{"formula": "BeMgH4 (321) surface", "sg": "I41/amd", "xc": "r2SCAN+rVV10", "surface energy [J/m2]": 0.64}
{"formula": "Lu3Se2S2", "sg": "C2/m", "xc": "r2SCAN+rVV10", "magnetic moment per atom [μB per atom]": 0.00}
{"formula": "MnZnS2 (103) surface", "sg": "I-42d", "xc": "r2SCAN", "surface energy [J/m2]": 0.73}
{"formula": "WKN2", "sg": "P4/nmm", "xc": "r2SCAN", "energy width ΔE of the transparent range above the lowest plasmon resonance [eV]": 0.52, "hyperbolic bandwidth [eV]": 0.86, "C* (CIE L*C*h)": 7, "L*": 55, "a*": -6, "CIE b*": 2}
{"formula": "titanium dioxide (TiO2)", "sg": "P2/m", "observed": "TiO2 (P42/mnm): volume 10.39 Å³/atom (300 K, diffraction)", "xc": "r2SCAN", "cell volume per atom [Å³/atom]": 12.8}
{"formula": "BaSr2BiF4", "sg": "P4/mmm", "case": "(201) surface", "xc": "r2SCAN", "work function φ [eV]": 2.09}
{"formula": "GaAl3N4", "sg": "Pmn21", "observed": "Al0.75Ga0.25N (alloy, wurtzite, P63mc): band gap 5.25 eV (film, 300 K, deep-UV photoluminescence)", "xc": "HSE06", "calculated smallest direct gap [eV]": 4.96}
{"formula": "sodium cobalt oxide (NaCoO2)", "sg": "Pna21", "xc": "r2SCAN+U", "B_0 [GPa]": 49}
{"formula": "NbTaCu6Te8 (100) surface", "sg": "F-43m", "xc": "r2SCAN", "VBM depth below vacuum [eV]": 4.55}
{"formula": "TlAg2Na (001) surface", "sg": "Pmma", "xc": "r2SCAN", "surface energy [J/m2]": 0.37}
{"formula": "SnTi4Cu5Na10O20", "sg": "C2/m", "xc": "derived from displacements and Berry phases for the dielectric response (r2SCAN+U)", "lowest IR-active phonon frequency [cm^-1]": 133}
{"formula": "NdZn2Ge2", "sg": "I4/mmm", "case": "(114) surface", "xc": "r2SCAN", "surface energy [J/m2]": 0.70}
{"formula": "SiTeS (010) surface", "sg": "I212121", "xc": "r2SCAN+rVV10", "surface energy [J/m2]": 0.64}
{"formula": "Nb3Ba4O10", "sg": "I4/mmm", "xc": "r2SCAN", "crystal density [g/cm³]": 6.54, "energy above the convex hull of competing phases [meV per atom]": 0, "cohesive energy [eV atom⁻¹]": 6.37, "D(E_F) [per eV per atom]": 0.26}
{"formula": "Al2Ge", "sg": "P-3m1", "xc": "optB86b-vdW", "formation energy [eV atom⁻¹]": 0.12}
{"formula": "AuLaSrTe3", "sg": "Pnma", "xc": "r2SCAN", "modulus of rigidity [GPa]": 16, "elastic modulus (E) [GPa]": 41}
{"formula": "Sn2ZnHgP4", "sg": "I-4", "xc": "r2SCAN", "cell volume per atom [Å³/atom]": 24.0}
{"formula": "Ga2MgLi4", "sg": "R-3m", "xc": "r2SCAN", "modulus of rigidity [GPa]": 20.9, "elastic modulus (E) [GPa]": 51.3}
{"formula": "SnPt6Ti", "sg": "Fm-3m", "xc": "r2SCAN", "crystal density [g/cm³]": 17.68, "energy above the convex hull of competing phases [meV per atom]": 53, "cohesive energy [eV atom⁻¹]": 5.84, "D(E_F) [per eV per atom]": 0.23}
{"formula": "iridium ditelluride (IrTe2)", "sg": "Pnnm", "xc": "vdW-DF-cx", "formation energy [eV atom⁻¹]": -0.18}
{"formula": "CaLa2ThB4O12", "sg": "P-1", "xc": "r2SCAN", "cell volume per atom [Å³/atom]": 12.0}
{"formula": "Ga8Mg3Se9S6 (1-10) surface", "sg": "P1", "xc": "r2SCAN", "surface energy [J/m2]": 0.48}
{"formula": "ordered Sn0.5Ge0.5Te", "sg": "Cm", "xc": "r2SCAN+rVV10", "calculated smallest direct gap [eV]": 0.50}
{"formula": "Al2S3", "sg": "Pna21", "observed": "Al2S3 (α, P61): band gap 4.1 eV (300 K)", "xc": "HSE06", "calculated smallest direct gap [eV]": 2.88}